DFT results

Calculations on a neutral vacant nitrogen site (Va(N)) (next to 1 Ga and 3 In) in rhombohedral ordered In0.5Ga0.5N (R3m) (28-atom cell, from the pure elements) with PBEsol yield a formation energy of 1.45 eV. With vdW-DF-C09, we obtain for a neutral N-on-C antisite in TiNbCN (P-1) (32-atom cell) a density of states within about 0.4 eV of the Fermi level of 0.352 states/eV per atom. Calculations on trigonal ordered AlAs0.5P0.5 (P3m1) with HSE06@PBE yield a computed widest gap near the Fermi level of 1.907 eV and a computed gap between filled and empty levels of 1.907 eV. Calculations on a sheet of alpha-SnO (P4/nmm) (4 layers) with vdW-DF-cx yield a cleavage energy of 0.56 J/m2. When ZnS (F-43m) is measured, the volume is 19.09 Å³/atom (diffraction). Calculations on zinc-blende ZnS (F-43m) with PBEsol yield a volume of 19.2 Å³/atom. With PBEsol, we obtain for a neutral vacant aluminum site (Va(Al)) (site 1 of 4) in monoclinic Al4N2SbP (Pm) (32-atom cell, from the pure elements) (remark: doubtful: it includes the strain energy of another functional's geometry) a formation energy of 0.96 eV. With PBEsol, we obtain for NaCoO2 (Pmmn) a net magnetic moment of 0.16 μB/atom. In the lab, BN (cubic, F-43m) shows an electron affinity of -0.3 eV. With PBE0@PBE, we obtain for a 2D slab of hexagonal BN (P-6m2) (2 layers) (remark: doubtful) an electron affinity of 0.65 eV. Calculations on B32 TlNa (001) (11.2 Å film) with PBEsol yield a work function of 3.00 eV. Calculations on monoclinic Ga3InPAs2Sb (Pm) with MACE-MPA-0 (machine-learned potential) yield a shear modulus (Hill average) of 25.66 GPa, a Young's modulus (Hill average) of 66.20 GPa, a highest zone-centre vibration of the computed cell of 310.6 cm⁻¹, an energy of mixing from Ga4PAs2Sb and In4PAs2Sb in the Pm structure of 38.70 meV/atom, a Poisson's ratio (Hill average) of 0.290 and a Vickers hardness (empirical estimate) of 3.875 GPa. Calculations on monoclinic Sn2Ge2C (010) (Cm) (7.9 Å film) with PBE yield a surface energy of 0.41 J/m2. Calculations on tetragonal NbTaTiC3 (I4mm) with MACE-MPA-0 (machine-learned potential) yield a shear modulus (Hill average) of 208.3 GPa, a Young's modulus (Hill average) of 514.4 GPa, an elastic constant C11 of 591.6 GPa, an elastic constant C12 of 235.4 GPa, an elastic constant C13 of 146.3 GPa and an elastic constant C33 of 668.3 GPa.